| Formula | Space group | Case | Theory | Remark | Result | experiment |
|---|---|---|---|---|---|---|
| antifluorite Mg₂Ge | - | uniaxially strained by +2% along [001] | PBEsol | doubtful: the gap is so narrow that the bands may be crossed or inverted | calculated band gap 0.02 eV | unstrained Mg2Ge (Fm-3m): band gap 0.57 eV (optical indirect gap) |
| stannite Cu2ZnSiS4 | I-42m | - | r2SCAN | - | volume 17.9 Å³ per atom | Cu2ZnSiS4 (Pmn21): volume 18.26 Å³/atom (296 K, diffraction) |
| CdV₂O₄ | No. 63 | - | PET-OMat-S (machine-learned potential) | not the ground state; doubtful: it relaxed to a cell whose proportions differ from the given one's by over 8%; without LO-TO splitting | highest zone-center phonon 613 cm⁻¹ | - |
| Zr₂In₂C | No. 166 | - | PBEsol | - | formation energy -0.60 eV per atom | - |
| Ba₆Re₂N₆O | No. 148 | (0001) in-plane biaxial strain of +1.6%, no out-of-plane cell relaxation | HSE06 | - | calculated band gap 0.00 eV | - |
| AsOF | Cc | at 8 GPa | DD-RSH-CAM | - | calculated band gap 6.72 eV | - |
| Cs₂InCrI₆ | No. 225 | - | HSE06 | not the ground state | calculated band gap 1.09 eV | - |
| Zn3SeTe2 | C222 | - | r2SCAN | - | calculated band gap 0.85 eV | - |